{"formula": "Ba₂Cu₂PSb", "sg": "#187", "xc": "PET-OMAD-S (machine-learned potential)", "remark": "without LO-TO splitting", "highest zone-center phonon frequency [cm-1]": 215}
{"formula": "SnCdSeTe", "sg": "R3m", "case": "on the lattice of SnGeSeTe", "xc": "LDA", "remark": "without LO-TO splitting", "highest zone-center phonon frequency [cm-1]": 138}
{"formula": "TaAl", "sg": "#123", "xc": "PBE", "remark": "without LO-TO splitting", "highest zone-center phonon frequency [cm-1]": 295}
{"formula": "CdZnS₂", "sg": "#156", "xc": "PBEsol", "remark": "without LO-TO splitting", "highest zone-center phonon frequency [cm-1]": 335}
{"formula": "anatase (titanium dioxide)", "case": "+1.5% biaxial strain in the (001) plane", "xc": "PBEsol", "remark": "without LO-TO splitting", "highest zone-center phonon frequency [cm-1]": 586, "observed": "unstrained TiO2 (anatase, I41/amd): highest zone-centre phonon 639 cm⁻¹ (powder, Raman)"}
{"formula": "PdNi₃SiGe₃", "sg": "#6", "xc": "MACE-MPA-0 (machine-learned potential)", "remark": "without LO-TO splitting", "highest zone-center phonon frequency [cm-1]": 295}
{"formula": "In₂Al₅P₇", "sg": "#119", "xc": "GFN1-xTB (tight binding)", "remark": "without LO-TO splitting", "highest zone-center phonon frequency [cm-1]": 397}
{"formula": "Al₃AsSb₂", "sg": "#156", "xc": "PET-OMat-S (machine-learned potential)", "remark": "without LO-TO splitting", "highest zone-center phonon frequency [cm-1]": 348}
{"formula": "NaCl-type lanthanum bismuthide", "xc": "PBEsol", "remark": "without LO-TO splitting", "highest zone-center phonon frequency [cm-1]": 108}
{"formula": "NaCl-type tin antimonide", "case": "-1% uniaxial strain along [001]", "xc": "PBEsol", "remark": "without LO-TO splitting", "highest zone-center phonon frequency [cm-1]": 104}
{"formula": "HfMoN₂", "sg": "#187", "case": "at 6 GPa", "xc": "MACE-MPA-0 (machine-learned potential)", "remark": "without LO-TO splitting", "highest zone-center phonon frequency [cm-1]": 460}
{"formula": "cubic double perovskite strontium zinc tungstate", "xc": "PBE", "remark": "without LO-TO splitting", "highest zone-center phonon frequency [cm-1]": 833, "observed": "Sr2ZnWO6 (P21/c): highest zone-centre phonon 855 cm⁻¹ (powder, Raman)"}
{"formula": "vacancy-ordered double perovskite Cs2SnCl6", "sg": "Fm-3m", "case": "-2% biaxial strain in the (001) plane", "xc": "PET-OMAD-S+D3(BJ) (machine-learned potential)", "remark": "without LO-TO splitting", "highest zone-center phonon frequency [cm-1]": 306, "observed": "unstrained Cs2SnCl6 (vacancy-ordered double perovskite, Fm-3m): highest zone-centre phonon 308 cm⁻¹ (powder, Raman spectroscopy)"}
{"formula": "Sn₂Si₃Ge₅", "sg": "#119", "xc": "GFN1-xTB (tight binding)", "remark": "without LO-TO splitting", "highest zone-center phonon frequency [cm-1]": 337}
{"formula": "platinum silicide", "sg": "#198", "xc": "SevenNet-0 (machine-learned potential)", "remark": "without LO-TO splitting", "highest zone-center phonon frequency [cm-1]": 260}
{"formula": "wurtzite gallium antimonide", "sg": "#186", "case": "-2.4% uniaxial strain along [11-20]", "xc": "PBEsol", "remark": "without LO-TO splitting", "highest zone-center phonon frequency [cm-1]": 226, "observed": "GaSb (F-43m): highest zone-centre phonon 226 cm⁻¹ (by Raman scattering, on a bulk sample)"}
{"formula": "hexagonal diamond (carbon)", "case": "-2% biaxial strain in the (0001) plane", "xc": "MACE-MPA-0 (machine-learned potential)", "remark": "without LO-TO splitting", "highest zone-center phonon frequency [cm-1]": 1262, "observed": "unstrained C (diamond, Fd-3m): highest zone-centre phonon 1332 cm⁻¹ (single crystal, T2g, Raman)"}
{"formula": "BaSrHfTiO₆", "sg": "#131", "xc": "MACE-MPA-0 (machine-learned potential)", "remark": "without LO-TO splitting", "highest zone-center phonon frequency [cm-1]": 822}
{"formula": "ScY₂AlN₄", "sg": "#65", "xc": "PBEsol", "remark": "without LO-TO splitting", "highest zone-center phonon frequency [cm-1]": 666}
{"formula": "CdZnSe₂", "sg": "#160", "case": "+2% biaxial strain in the (0001) plane", "xc": "LDA", "remark": "without LO-TO splitting", "highest zone-center phonon frequency [cm-1]": 217}
{"formula": "CuSnO₂", "sg": "#99", "xc": "rVV10", "remark": "without LO-TO splitting", "highest zone-center phonon frequency [cm-1]": 509}
{"formula": "Ag₅CuSn₂", "sg": "#6", "xc": "PET-OMat-S (machine-learned potential)", "remark": "without LO-TO splitting", "highest zone-center phonon frequency [cm-1]": 147}
{"formula": "LaRhSi3", "sg": "I4mm", "xc": "PBE", "remark": "without LO-TO splitting", "highest zone-center phonon frequency [cm-1]": 353}
{"formula": "indium", "sg": "#194", "xc": "PBE", "remark": "without LO-TO splitting", "highest zone-center phonon frequency [cm-1]": 109}